{"compound": "ScMgGa", "space_group": "P-62m", "method": "DFT-r2SCAN", "max. atomic moment [μB]": 0.22, "Js [T]": 0.09, "abs(P(EF)) [%]": 6, "E(lowest non-FM order) − E(FM) [meV per magnetic atom]": 3}
{"compound": "LaBiFe2O6", "space_group": "R3", "method": "r²SCAN+rVV10", "max. atomic moment [μB]": 3.78, "Js [T]": 0.00, "E(lowest non-FM order) − E(FM) [meV per magnetic atom]": -318}
{"compound": "C3H5N3S2", "space_group": "P1", "method": "r²SCAN+D4", "mean atomic volume [Å³ per atom]": 13.9}
{"compound": "Ga5O6", "space_group": "P2/m", "method": "DFT-r2SCAN", "volumetric mass density [g/cm^3]": 5.82, "cohesive energy per atom [eV atom⁻¹]": 4.62, "electronic density of states at the Fermi level N(EF) [per eV per atom]": 0.052}
{"compound": "LaNi4Al", "space_group": "Cmmm", "method": "DFT-r2SCAN", "mean atomic volume [Å³ per atom]": 14.6}
{"compound": "KLi2Sb", "space_group": "Pmmn", "method": "DFT-HSE06", "theoretical smallest direct gap [eV]": 1.48, "volumetric mass density [g/cm^3]": 2.64, "signed distance to the hull of all other phases (positive above) [meV/atom]": -14}
{"compound": "Tl3Bi2O4Cl3", "space_group": "P4/mmm", "method": "r²SCAN+rVV10", "mean atomic volume [Å³ per atom]": 20.2}
{"compound": "Cr3Re2", "space_group": "I4/mmm", "method": "DFT-PBE", "shear modulus G [GPa]": 119, "elastic modulus (E) [GPa]": 316}
{"compound": "Cs2Ni3In5", "space_group": "R-3m", "method": "DFT-r2SCAN", "volumetric mass density [g/cm^3]": 4.70, "signed distance to the hull of all other phases (positive above) [meV/atom]": 17, "cohesive energy per atom [eV atom⁻¹]": 2.96, "electronic density of states at the Fermi level N(EF) [per eV per atom]": 0.38}
{"compound": "CsBi2F7", "space_group": "Fm-3m", "method": "r²SCAN+rVV10", "mean atomic volume [Å³ per atom]": 18.5}
{"compound": "SrMg4S5", "space_group": "R-3m", "method": "DD-r²SCANH with spin-orbit coupling", "bandgap difference (lowest direct − fundamental, DD-r2SCANH) [eV]": 0.68}
{"compound": "zinc molybdate", "space_group": "I41/a", "method": "DFT-r2SCAN", "mean atomic volume [Å³ per atom]": 11.2, "observed": "ZnMoO4 (P-1): volume 14.27 Å³/atom (diffraction)"}